Calculated properties

Within r2SCAN meta-GGA, Hf3MnFe8 (P3m1) is found to have a formation energy of -0.19 eV per atom.

Within r2SCAN meta-GGA, AlIrTh (P-62m) is found to have a formation energy of -1.02 eV per atom.

Within r2SCANh, SnZn7Hg8O16 (C2/m) is found to have a formation energy of -0.97 eV per atom.

In the lab, CuInTe2 (I-42d) shows a formation enthalpy of -107.1 kJ/mol. Within HSE06 hybrid DFT, CuInTe2 (I-42d) is found to have a formation energy of -0.43 eV per atom.

Au(SeO3)Cl (P-1) was studied in r2SCAN+rVV10, where its formation energy equals -0.57 eV per atom.

Mg2CdS3 (Fdd2) was studied in r2SCANh, where its formation energy equals -1.40 eV per atom.

Measurements on Ir3Nd5 (P4/ncc) find a formation enthalpy of -477.6 kJ/mol (powder, direct synthesis calorimetry). Ir3Nd5 (P4/ncc) was studied in revTPSS, where its formation energy equals -0.50 eV per atom.

AlLa3Te6 (Cmc21) was studied in r2SCAN meta-GGA, where its formation energy equals -1.54 eV per atom.